Compound; Space group; Method; Bulk modulus [GPa]; measured
AgCdHfPd; F4̄3m; PET-OMAD-S (machine-learned potential); 132; -
Sc3NiCu2; Cmmm; PET-OMat-S (machine-learned potential); 93; -
KSTl; P2₁/m; LDA; 23; -
IrLiS₂; P3̄m1; PET-MAD-S 1.6 (machine-learned potential); 79; -
NbO₄Sc; Pnc2; PBEsol; 165; -
Hg₂Se₃TeZn₂; R3m; PET-OMAD-S (machine-learned potential); 52; -
Hf2SnSiO8; Cmm2; PBEsol; 226; -
BaBiO₆P; P312; HSE06; 107; -
In₃V₂; C2/m; HSE06; 89; -
BaSnV2O8; P-3m1; PBEsol; 72; -
SiW; P2₁3; r2SCAN; 249; -
MoTa₃W₂; P2/m; PET-OMat-S (machine-learned potential); 229; -
InPS; P2₁/m; PET-OMat-S (machine-learned potential); 56; -
AlPtY; P6̄2m; PBEsol; 120; -
MgN₂V; R3̄m; PET-OMAD-S (machine-learned potential); 235; -
AlCY; Cmcm; PET-OMat-S (machine-learned potential); 95; -
Rb2NaCe3S6; C2/m; PET-OMat-S (machine-learned potential); 35; -
Ba₆Se₅Te₃Zr; Fmm2; PBEsol; 34; -
AuTa₄; Fmmm; PET-OMAD-S (machine-learned potential); 187; -
Al₂AsInP₂; I4̄m2; MACE-MPA-0 (machine-learned potential); 81; -
Al₆CoIr₂Nb₃; Cmmm; PBEsol; 182; -
Ga₂S₃; Imm2; PBEsol; 36; Ga2S3 (Cc): bulk modulus = 49 GPa (powder, high-pressure X-ray diffraction data of Lai et al.)
AlB₂InN₄; Pm; r2SCAN; 241; -
Ba₂CaO₃; Immm; PBEsol; 82; -
HfTi2In; P4/mmm; PET-MAD-S 1.6 (machine-learned potential); 98; -
loellingite As₂Fe; -; PBEsol; 160; -
NbSi₂Ta₅; P4̄m2; PET-MAD-S 1.6 (machine-learned potential); 172; -
TlCdRhF6; P312; PBEsol; 34; -
AgAsO₃; C2/m; PET-OMAD-S (machine-learned potential); 118; -
AsGaIn₄P₄; Imm2; PET-OMat-S (machine-learned potential); 59; -
AlMo₄NbPt₂; P4̄m2; PBEsol; 252; -
Cd₃MgS₃Te; Pmn2₁; MACE-MPA-0 (machine-learned potential); 45; -